ZrVTi2Si4 (#47) by LDA (VWN) -> density of states within about 0.2 eV of the Fermi energy 0.658 states/eV per atom
MnFe2Ni9 (#65), (001) biaxial strain, ε = +1.6% by DFT-PBEsol -> maximum distance from Mn to its first-shell neighbors 2.533 Å, out-of-plane strain ε⊥ for the (001) orientation -1.847 %
lithium zinc antimonide (#186), uniaxially strained by +2.4% along [010] by GLLB-SC (remark: doubtful) -> average electron effective mass 0.32 m_e
In2AlAs3 (#6), uniaxially strained by +2.4% along [100] by DFT-PBEsol -> V/N 26.6 Å³/atom
SbTe (Fm-3m) by LDA (VWN) -> theoretical electronic band gap 0.00 eV
Pb2ZrGeN4 (Cm), at 20 GPa by DFT-PBEsol -> theoretical electronic band gap 1.45 eV
w-boron nitride, (10-10) biaxial strain, ε = -1% by GW (G₀W₀@PBE) -> theoretical minimum direct band gap 10.32 eV [measured: BN (hexagonal (h-BN), P63/mmc): smallest direct gap 6.45 eV (film, doped, 300 K, photocurrent excitation spectroscopy)]
HfTiC2 (#59) by DFT-PBEsol (remark: doubtful: it includes the strain energy of another functional's geometry) -> formation energy from the elements -0.91 eV per atom
zinc blende gallium bismuthide, uniaxially strained by -0.8% along [001] by DFT-PBEsol -> theoretical electronic band gap 0.00 eV
Mo2V2S7Te (#156) by PBE+D3(BJ) -> lattice parameter a 3.189 Å, lattice constant c 23.96 Å, density ρ 5.080 g/cm³, mean NN distance 2.400 Å, smallest first-neighbour distance of molybdenum 2.377 Å, maximum distance from Mo to its first-shell neighbors 2.408 Å
KSbP2O8 (R-3) by HSE06@PBE -> theoretical electronic band gap 4.79 eV
platinum diselenide, free-standing 2D crystal by DFT-PBEsol -> IP 5.72 eV
ZrTi3Si2Ge2 (Pmm2), at 8 GPa by DFT-PBE -> density of states within about 0.2 eV of the Fermi energy 0.558 states/eV per atom
CuAuAg6In4 (#8) by DFT-PBEsol -> formation energy from the elements -0.06 eV per atom
tin(IV) sulfide, free-standing 2D crystal by PET-OMat-S (machine-learned potential) (remark: without LO-TO splitting) -> highest phonon wavenumber at q = 0 (without LO–TO splitting) 348 1/cm
Ge2Ga2Se5 (#164) by DFT (r2SCAN) -> density of states within about 0.2 eV of the Fermi energy 0.143 states/eV per atom
PbCa3O4 (#12) by DFT-PBEsol -> density ρ 5.577 g/cm³, mean NN distance 2.377 Å, lattice parameter a 11.48 Å, unit-cell parameter b 3.439 Å, lattice constant c 6.003 Å, conventional-cell β 100.4 deg
Al6PAs5 (#6), (001) biaxial strain, ε = -4.5% by PET-OMat-S (machine-learned potential) -> V/N 21.5 Å³/atom
Mg2CdCl6 (#12) by PBE+D3(BJ) -> V/N 23.1 Å³/atom
Ga2AlAs3 (#119) by DFT-PBEsol -> GH 41.82 GPa, polycrystalline Young's modulus (Hill) 104.7 GPa, elastic tensor component C11 133.8 GPa, elastic tensor component C12 26.06 GPa, elastic tensor component C13 51.01 GPa
strontium titanium oxide (#221), lattice fixed to that of SrFeO3 by DFT (r2SCAN) -> GH 144.7 GPa, polycrystalline Young's modulus (Hill) 363.3 GPa, elastic tensor component C11 465.3 GPa, elastic tensor component C12 139.4 GPa, elastic tensor component C44 133.6 GPa [measured: unstrained SrTiO3 (Pm-3m): shear modulus 112.8 GPa (pulse-echo ultrasonics at ambient conditions), Young's modulus 285 GPa; unstrained SrTiO3 (cubic, Pm-3m): C11 316 GPa (single crystal, 298 K, adiabatic), C12 103 GPa (single crystal, 298 K, adiabatic), C44 123.6 GPa (single crystal)]
TiWGe (#189), (11-20) biaxial strain, ε = -0.5% by DFT (r2SCAN) -> lattice parameter a 7.011 Å, lattice constant c 3.290 Å, density ρ 10.77 g/cm³, mean NN distance 2.589 Å, smallest first-neighbour distance of tungsten 2.491 Å, maximum distance from W to its first-shell neighbors 2.614 Å
MnFePd3Pt3 (Amm2) by DFT (LDA) -> magnetization M 1.06 Bohr magnetons per atom
magnesium germanium nitride (#160) by DFT-PBEsol (remark: doubtful: the gap is so narrow that the bands may be inverted) -> average electron effective mass 0.10 m_e
BaCd2P2 (P-3m1), +0.5% biaxial strain in the (11-20) plane by DFT-PBE (remark: doubtful) -> average electron effective mass 0.09 m_e
NaAg4Sb2 (R-3m) by DFT-PBEsol -> lattice parameter a 4.637 Å, lattice constant c 24.68 Å, density ρ 7.566 g/cm³, mean NN distance 2.856 Å
Hf3SiO8 (#71), (100) plane strained biaxially by -2.25%, remaining dimensions unchanged by DFT (r2SCAN) -> mean NN distance 1.878 Å, smallest first-neighbour distance of silicon 1.787 Å, maximum distance from Si to its first-shell neighbors 1.857 Å
InGaTe2 (I4/mcm), +2.4% uniaxial strain along [001], other dimensions held by PET-OMAD-S (machine-learned potential) (remark: without LO-TO splitting) -> highest phonon wavenumber at q = 0 (without LO–TO splitting) 206 1/cm
Cd3STe2 (#8), (001) biaxial strain, ε = +2.4% by PET-OMAD-S (machine-learned potential) -> strain-induced change in total energy 7.610 meV atom⁻¹, mean in-plane normal stress in the tension-positive convention 1.647 GPa
6H-silicon carbide, (10-10) biaxial strain, ε = -1% by HSE06@PBE -> theoretical electronic band gap 2.86 eV [measured: unstrained SiC (6H, P63mc): band gap 3.0 eV (indirect)]
WC-type niobium mononitride by PET-OMAD-S (machine-learned potential) -> V/N 10.7 Å³/atom [measured: volume 10.44 Å³/atom (diffraction)]
TaV3C4 (#221) by AM05 -> formation energy from the elements -0.48 eV per atom